DFT results

DFT-HSE06 run on ScAsS (P4/nmm) finished: volume = 18.0 Å³ per atom
DFT-r2SCAN run on CsRbHfCl6 (F-43m) finished: static dielectric constant = 6.9
DFT-r2SCAN run on AuSr2P (Fm-3m) finished: calculated smallest direct gap = 1.265 eV
DFT-PBEsol run on Al2BP2As (P3m1), +0.5% biaxial strain in the (0001) plane finished: energy relative to the unstrained cell = 0.536 meV/atom, mean in-plane stress, positive in tension = 0.963 GPa
N12 run on ZnMgLi2H6 (R3), at 12 GPa finished: static dielectric constant = 11.6
DFT-HSE06 run on FeBa2O2F2 (I4/mmm) finished: magnetic moment = 0.57 μB per atom
DFT (LDA) run on InB3As2SbP (Pm) finished: density of states within about 0.2 eV of the Fermi level = 0.230 states/eV per atom
DFT-PBEsol run on ZnHg2CdTe3S (Cm) finished: shear modulus (Hill average) = 16.43 GPa, Young's modulus (Hill average) = 44.16 GPa, highest zone-centre vibration of the computed cell = 255.8 cm⁻¹, energy of mixing from CdHg2ZnTe4 and CdHg2ZnS4 in the Cm structure = 25.14 meV/atom, Poisson's ratio (Hill average) = 0.344, longitudinal speed of sound in a polycrystal = 3.181 km/s
DFT-HSE06 run on CdSe (Fm-3m), at 2 GPa (remark: doubtful) finished: calculated band gap = 0.38 eV; vs measured: CdSe (P63mc) at ambient pressure: band gap = 1.7 eV (bulk)
DFT-PBEsol run on CdAsP (C2) finished: volume = 23.0 Å³ per atom
DFT-r2SCAN run on Na2GeBr2Cl2 (Cmmm) (remark: without LO-TO splitting) finished: highest zone-center phonon = 211 cm⁻¹
MACE-MPA-0 (machine-learned potential) run on Pd3CdMgSi (R3m), -1.6% uniaxial strain along [1-100] finished: energy relative to the unstrained cell = 1.787 meV/atom, uniaxial stress, positive in tension = -2.175 GPa
DFT-PBEsol run on InTlCl2F4 (C2/m) finished: lowest optical phonon at the zone centre (negative if imaginary) = 44.64 cm⁻¹
DFT (LDA) run on B5N4As (I-4) finished: calculated band gap = 3.04 eV
DFT-HSE06 run on Ga3AlLa4 (Cm) finished: calculated band gap = 0.00 eV
MACE-MPA-0 (machine-learned potential) run on ZrGeO4 (Cmmm) (remark: without LO-TO splitting) finished: highest zone-center phonon = 742 cm⁻¹; vs measured: ZrGeO4 (I41/a): highest zone-centre phonon = 802 cm⁻¹ (powder, Raman spectroscopy)